Calculated properties

Calculations on trigonal Ba2TiVS6 (space group #164) (-2% (0001) biaxial strain) with DFT (PBE) yield a mean atomic volume of 21.8 Å^3/atom. Calculations on orthorhombic KYSn2O6 (space group #38) with HSE06@PBE yield a computed band-gap energy of 3.19 eV. With DFT (PBEsol), we obtain for a freestanding sheet of BiSbS3 an EA of 5.26 eV. With DFT (PBE), we obtain for tetragonal ordered SrZr0.5Hf0.5O3 (space group #99) a formation energy of -3.33 eV per atom. With rigid-ion Morse (force field), we obtain for orthorhombic Ba3ZrSn2O9 (space group #65) (remark: without LO-TO splitting) an ω_max(Γ) of 856 1/cm. Calculations on MnPS3 (space group C2/m) (+2.25% uniaxial strain along [010], other dimensions held) with rev-vdW-DF2 yield a magnetic moment per atom of 0.00 μB per atom. With DFT (PBEsol), we obtain for monoclinic BaLaBiCl8 (space group #5) (+2% [010] uniaxial strain) an a of 8.557 angstrom, a unit-cell edge length b of 12.85 angstrom, a unit-cell parameter c of 5.331 angstrom, a ρ of 4.478 g/cm³, an average nearest-neighbor distance of 2.865 angstrom and a shortest bond length from La to its first coordination sphere of 2.834 angstrom. When AgIn2 (I4/mcm) is measured, the volume is 22.17 Å³/atom (diffraction). Calculations on hexagonal AgIn2 (space group #191) with PET-OMAD-S (machine-learned potential) yield a mean atomic volume of 22.4 Å^3/atom. Measurements on RuAs2 (Pnnm) find a band gap of 0.8 eV (powder, 300 K, optical reflectance). Calculations on löllingite-type RuAs2 with DFT (PBEsol) yield a computed band-gap energy of 0.43 eV. Calculations on rhombohedral B2NP (space group #160) (+1.6% (11-20) biaxial strain) with GFN1-xTB (tight binding) (remark: without LO-TO splitting) yield an ω_max(Γ) of 917 1/cm. Experiment gives InP (F-43m) a Debye temperature of 321 K. Calculations on rhombohedral InP (space group #166) with DFT (PBE) yield a Debye temperature from elastic constants of 284.1 K. Calculations on B1 YSb with AM05 yield a mean density of states in a window of roughly ±0.2 eV centred on EF of 0.150 states/eV per atom. With DFT (PBE), we obtain for orthorhombic AgSbO2 (space group #26) a computed Eg^dir of 1.083 eV. With optB88-vdW+U, we obtain for orthorhombic TiNbO4 (space group #65) (-3% (100) biaxial strain) a mean atomic volume of 10.8 Å^3/atom. Measurements on SiO2 (amorphous) find an electron mass of 0.5 m_e (film, tunnelling effective mass, thermally grown thin oxide, Fowler-Nordheim tunnelling). Calculations on orthorhombic SiO2 (space group #40) (+2% (100) biaxial strain) with WC yield an electron effective mass of 0.56 m0. Calculations on MgAgP (space group P-62m) with DFT (PBE) yield an a of 6.842 angstrom, a unit-cell parameter c of 3.943 angstrom, a ρ of 5.085 g/cm³ and an average nearest-neighbor distance of 2.637 angstrom. In experiments on NbO2 (I41/a) at ambient pressure, the volume is 11.71 Å³/atom (diffraction). Calculations on NbO2 (space group I41/amd) (at 6 GPa) with DFT (PBE) yield a mean atomic volume of 11.7 Å^3/atom. Experimentally, unstrained ZnS (P63mc) has a hole mass of 1.4 m_e (along c, top). With DFT (PBE), we obtain for wurtzite ZnS (-2.4% [11-20] uniaxial strain) an orientationally averaged effective hole mass (harmonic average) of 0.450 m0. Calculations on orthorhombic ordered In0.8Ga0.2Sb0.6P0.4 (space group #44) with DFT (PBE) yield a computed band-gap energy of 0.00 eV. Calculations on NaLaHfSnO6 (space group I-4) (-0.8% uniaxial strain along [110]) with PBE0@PBE yield a computed Eg^dir of 7.008 eV. Calculations on rhombohedral GeNi3Si4 (space group #146) with DFT-LDA yield a mean density of states in a window of roughly ±0.2 eV centred on EF of 0.402 states/eV per atom. Calculations on orthorhombic CrNbS4 (space group #65) (ferromagnetic configuration) with HSE06 hybrid DFT yield a magnetic moment per atom of 0.48 μB per atom. With SevenNet-l3i5 (machine-learned potential), we obtain for hexagonal Mg3SeTe2 (space group #186) a formation energy of -0.99 eV per atom. With r2SCAN meta-GGA, we obtain for a freestanding sheet of MoTe2 (in-plane strain: +1%, biaxial) (remark: without LO-TO splitting) an ω_max(Γ) of 291 1/cm.